DFT results

LiAgTe (space group Cmme) by PET-OMat-S+D3(BJ) (machine-learned potential) (remark: doubtful: it relaxed to a cell whose proportions differ from the given one's by over 8%) → enthalpy of formation -0.43 eV per atom
hexagonal IrY (space group P6₃/mmc, no. 194) by DFT-HSE06 (remark: doubtful: it relaxed to a cell whose proportions differ from the given one's by over 8%) → enthalpy of formation -0.80 eV per atom [experiment: IrY (Pm-3m): formation enthalpy = -132 kJ/mol (powder, direct synthesis calorimetry at 1473 K)]